First-principles data

- trigonal SnZnAcH (space group P3m1): r²SCAN computed least direct gap with spin-orbit coupling 0.86 eV
- trigonal LaPbRbBr6 (space group P-31c): r²SCAN+rVV10 computed least direct gap with spin-orbit coupling 3.67 eV
- hexagonal MoWTe2Se2 (space group P-6m2): r²SCAN+rVV10 computed least direct gap with spin-orbit coupling 0.64 eV
- Ba2UO2(PO4)2 (space group C2/m): r²SCAN computed least direct gap with spin-orbit coupling 2.38 eV
- RbTlTiO3 (space group Cmcm): r²SCAN computed least direct gap with spin-orbit coupling 3.52 eV
- cubic SnRaO3 (space group Pm-3m): r²SCAN computed least direct gap with spin-orbit coupling 1.17 eV
- Hf3TiSe8 (space group R-3m): r²SCAN+rVV10 computed least direct gap with spin-orbit coupling 0.11 eV
- orthorhombic MgTlRbF6 (space group Imma): r²SCAN computed least direct gap with spin-orbit coupling 3.84 eV
- monoclinic Tl6Cs11Cl29 (space group C2/m): r²SCAN+rVV10 computed least direct gap with spin-orbit coupling 1.78 eV
- tetragonal Ga2SrTe4 (space group I4/m): r²SCAN+rVV10 computed least direct gap with spin-orbit coupling 1.32 eV [experiment: Ga2SrTe4 (I4/mcm): band gap 0.93 eV (powder, 295 K, diffuse reflectance)]
- orthorhombic AcIBr2 (space group Cmcm): r²SCAN+rVV10 computed least direct gap with spin-orbit coupling 3.39 eV
- AuAsP2O8 (space group C2/m): r²SCAN computed least direct gap with spin-orbit coupling 1.84 eV